First-principles data

Hf2Au [I4/mmm] was studied in DFT-PBEsol (remark: doubtful), where its atomic volume equals 19.7 Å^3/atom. Experimentally, it has a volume of 20.19 Å³/atom (diffraction).

Within HSE03, In5PAs4 [R3m] is found to have a calculated E_g^dir of 0.373 eV.

Within LAK, Zn5Se2Te3 [I-4m2] is found to have an E_form of -0.71 eV per atom.

Within DFT-r2SCAN, RhCu [P-6m2] (remark: doubtful) is found to have a density of states within about 0.2 eV of the Fermi energy of 1.024 states/eV per atom, a DOS spin polarization near E_F of -49.72 % and a maximum local spin moment of 0.573 μ_B.

Within DFT-PBEsol, Zn2SeS [P-4m2] (under biaxial strain of +2% in the (001) plane) (remark: without LO-TO splitting) is found to have a maximum zone-center phonon frequency (no LO-TO splitting) of 279 cm-1.

Within DFT-PBE, rock-salt TaC [Fm-3m] is found to have an E_form of -0.64 eV per atom. Measurements on it find a formation enthalpy of -144.1 kJ/mol (compiled thermochemical value).

Pd2Si [Fm-3m] (under biaxial strain of +1.5% in the (001) plane) was studied in DFT-PBEsol (remark: without LO-TO splitting), where its maximum zone-center phonon frequency (no LO-TO splitting) equals 323 cm-1.

Within GW (G0W0@PBE), GeSi7 [P-43m] is found to have a calculated E_g^dir of 0.904 eV.

NbFeSb [F-43m] (+2.25% shear strain between [001] and [110]) was studied in B3LYP, where its calculated E_g equals 1.60 eV. As measured, unstrained NbFeSb (F-43m) has a band gap of 0.51 eV (at an unstated temperature, from high-temperature transport measurements).

Within DFT-PBEsol, CaPbTi2O6 [Pmm2] is found to have an E_form of -2.83 eV per atom.

6H-ZnS [P63mc] was studied in HSE06@PBE, where its calculated E_g^dir equals 3.196 eV. Measurements on it find a band gap of 3.84 eV (6H).

WZ AlAs was studied in DFT-PBE, where its density equals 3.594 g/cm^3, its mean NN distance equals 2.480 Å, its lattice parameter along the a axis equals 4.045 Å, its length of lattice vector c equals 6.645 Å and its average As-site bond length (4 nearest neighbors) equals 2.482 Å. In the lab, AlAs (zincblende, F-43m) shows a density of 3.76 g/cm³ (calculated from lattice parameter).

Within DFT-PBE, GaAlO3 [R32] (+1.2% [0001] uniaxial strain) is found to have a ΔE vs. the undeformed cell of 1.302 meV per atom and a uniaxial normal stress (compression negative) of 3.972 GPa.

Ni3Sn2Sb2 [C2/m] (+1% [001] uniaxial strain) was studied in DFT-PBE, where its d_max from Sb to its first coordination shell equals 2.773 Å and its average Poisson strain equals -0.316 %.

Within DFT-PBEsol, NbP [F-43m] is found to have an atomic volume of 21.1 Å^3/atom.

tetragonal BaTiO3 [P4mm] was studied in DFT-PBEsol, where its wavenumber of the lowest-lying optical phonon at the Brillouin zone centre (negative if imaginary) equals -118.4 cm-1, its average high-frequency dielectric constant equals 6.205, its orientationally averaged refractive index in the long-wavelength limit equals 2.491 and its double refraction (n_e − n_o) equals -0.156. In the lab, BaTiO3 (P4mm) shows an electronic permittivity of 5.4, a refractive index of 2.4 (average index) and a size of the birefringence of 0.055 (tetragonal, single crystal, 298 K, negative, n_c - n_a = -0.055).

Ag2InScO4 [P-3m1] was studied in MACE-MPA-0 (machine-learned potential), where its incompressibility equals 107 GPa.

Within GFN1-xTB (tight binding), Pd [Fm-3m] (+1% uniaxial strain along [111]) is found to have a ΔE vs. the undeformed cell of 0.243 meV per atom and a uniaxial normal stress (compression negative) of 0.624 GPa.

ZrGeO4 [Cmmm] was studied in DFT-PBEsol, where its m_e* equals 0.36 m_0.

Within DFT-PBEsol, Sr4Ti3O10 [I4/mmm] is found to have an atomic volume of 12.6 Å^3/atom.

MgMnF4 [Cmmm] was studied in DFT-PBE, where its maximum local spin moment equals 4.471 μ_B.

WVMo2O8 [Pmmm] was studied in SevenNet-0 (machine-learned potential) (remark: doubtful: it relaxed to a cell whose proportions differ from the given one's by over 8%; without LO-TO splitting), where its maximum zone-center phonon frequency (no LO-TO splitting) equals 751 cm-1.

Within DFT-PBE, HgZnTe2 [R3m] is found to have a lattice parameter along the a axis of 4.536 Å, a length of lattice vector c of 22.28 Å, a density of 6.540 g/cm^3, a mean NN distance of 2.732 Å, a shortest bond length from Hg to its first coordination sphere of 2.839 Å and a d_max from Hg to its first coordination shell of 2.853 Å.

Hf4Ti2C3N3 [Pm] was studied in PET-OMAD-S (machine-learned potential), where its Voigt–Reuss–Hill shear modulus equals 169.9 GPa, its aggregate Young's modulus Y (VRH) equals 412.5 GPa, its ν (Hill average) equals 0.214, its longitudinal wave speed c_L in a polycrystal equals 6.505 km s⁻¹, its polycrystalline transverse sound velocity equals 3.923 km s⁻¹ and its elastic-constant Debye temperature T_D equals 578.4 K.